First-principles data

According to r²SCAN, V6MoFe (P4/mmm) (+0.8% biaxial strain in the (001) plane) has a mean density of states in a window of roughly ±0.2 eV centred on EF of 1.003 states/eV per atom, an E_strain of 2.081 meV per atom and an average in-plane stress (σxx + σyy)/2 (tensile > 0) of 2.878 GPa.

According to BLYP, Ti3NbRu3Co (P4mm) (remark: doubtful: the run may have ended in a false, metastable or unconverged electronic or spin state) has a total magnetic moment per atom of 0.00 Bohr magnetons per atom.

According to PET-OMat-S (machine-learned potential), GePtSiTi2 (Pmc21) has an atomic volume of 15.5 Å^3/atom.

According to r²SCAN, Br2GeI2Rb2 (I4/mmm) has an elastic stiffness c13 of 6.18 GPa, an elastic stiffness c33 of 28.72 GPa, an elastic stiffness c44 of 3.57 GPa, an isotropic Poisson ratio (VRH) of 0.299, a vL (polycrystal) of 2.589 km/s and a polycrystalline transverse sound velocity of 1.387 km/s.

According to HISS, CdPd2Pt5 (I4/mmm) has a calculated electronic band gap of 0.00 eV.

At the r2SCAN+D3(BJ)-ATM level, C3H20N4O10 (Fmm2) (external pressure of 3 GPa) shows an atomic volume of 7.2 Å^3/atom. Experiment gives C3H20N4O10 (Fmm2) at ambient pressure a volume of 8.10 Å³/atom (diffraction).

At the PET-MAD-S 1.6 (machine-learned potential) level, ordered BaIn2.5Al1.5 (P-4m2) (external pressure of 2 GPa) shows an atomic volume of 26.4 Å^3/atom.

At the PET-OMAD-S (machine-learned potential) level, TaVSe5 (P-1) shows an incompressibility of 58 GPa.

At the PBEsol+DMFT level, OTiY3 (Pm-3m) (in the Y3ZrO lattice) shows a largest paramagnetic-state d-shell local moment at long times of 1.048 Bohr magnetons, a maximum equal-time d-shell moment of 1.894 Bohr magnetons and a ratio of the quasiparticle effective mass to the band mass of 1.512.

According to BEEF-vdW, NiSiP2 (Ima2) (remark: doubtful: it includes the strain energy of another functional's geometry) has a relative energy vs. P-4m2 ordering of 40.56 meV per atom.

According to r²SCAN, MoV8 (I4/mmm) has a calculated electronic band gap of 0.00 eV.

According to PET-MAD-S 1.6 (machine-learned potential), Al2Mo4Nb3 (P-3m1) has an atomic volume of 16.3 Å^3/atom.

At the rev-vdW-DF2 level, Pd2Si (P-62m) (-1% biaxial strain in the (10-10) plane) shows a calculated electronic band gap of 0.00 eV. When unstrained Pd2Si (P-62m) is measured, the band gap is 0 eV (a metal, no gap).

According to PBEsol, CMoSi2TiY2 (P1) has a formation energy of -0.68 eV/atom.

At the HSE06 level, Mg2GeO4 (magnesium orthogermanate) (Fd-3m) (external pressure of 5 GPa) shows an atomic volume of 9.7 Å^3/atom. When Mg2GeO4 (Fd-3m) at ambient pressure is measured, the volume is 10.01 Å³/atom (diffraction).

At the PBEsol level, Cl6KMnNa (C2) (ferromagnetic alignment) shows a unit-cell edge length a of 6.699 Å, a unit-cell edge length b of 11.60 Å, a cell length c of 6.453 Å, a crystal density of 2.183 g/cm^3 and a mean distance to the closest neighbouring atom of 2.412 Å.

At the PBEsol level, CaLaZn (I4mm) shows a mean density of states in a window of roughly ±0.2 eV centred on EF of 0.815 states/eV per atom and an average band velocity magnitude at EF of 2.911 10⁵ m/s.

According to WC, rock salt cadmium(II) oxide ((110) in-plane biaxial strain of +1%) has an atomic volume of 12.9 Å^3/atom. Experimentally, unstrained CdO (Fm-3m) has a volume of 12.95 Å³/atom (diffraction).

According to HSE06, ordered CrZr0.5Ti0.5N2 (C2/m) (ferromagnetic alignment) has a total magnetic moment per atom of 0.50 Bohr magnetons per atom.

At the SevenNet-l3i5 (machine-learned potential) level, GaO6V2 (C2/m) shows a lowest optical phonon frequency at Γ (imaginary shown as negative) of -293.3 cm^-1.

At the PBEsol level, Cr3N4Ta4W (Amm2) shows a formation energy of -0.88 eV/atom.

According to PBEsol, Ni8AgSn3 (P-6m2) has a formation energy of -0.08 eV/atom.

At the PET-OMat-S (machine-learned potential) level, AsPt5Y (P4/mmm) shows an atomic volume of 17.4 Å^3/atom.

At the SevenNet-l3i5 (machine-learned potential) level, CoCu7 (P-6m2) shows a formation energy of 0.05 eV/atom.

At the r2SCAN+D3(BJ)-ATM level, Al2Ga2N7Sc3 (R3m) shows an electron band mass of 0.45 m_0.

According to r²SCAN, AgCo4Ni3 (P-4m2) has a unit-cell edge length a of 3.620 Å, a cell length c of 7.010 Å, a crystal density of 9.392 g/cm^3 and a mean distance to the closest neighbouring atom of 2.456 Å.

At the rVV10 level, C8H4N2Se2 (P21/c) shows an incompressibility of 15 GPa.

According to r²SCAN, Zn4O3S (I-42m) (-1.6% uniaxial strain along [110]) has an atomic volume of 13.4 Å^3/atom.

At the MS0 level, CaCo2Ge2 (I4/mmm) (in the GdCo2Ge2 lattice) shows a mean density of states in a window of roughly ±0.4 eV centred on EF of 0.360 states/eV per atom.

At the PBEsol+DMFT level, Co2Si2Zr (I4/mmm) ((100) in-plane biaxial strain of -1.5%) shows a calculated electronic band gap of 0.00 eV.

According to LDA, ordered In0.875Ga0.125P0.625Sb0.375 (R3m) has a calculated electronic band gap of 0.00 eV.

At the r²SCAN level, Ge11Si2Sn (R3m) shows an atomic volume of 23.2 Å^3/atom.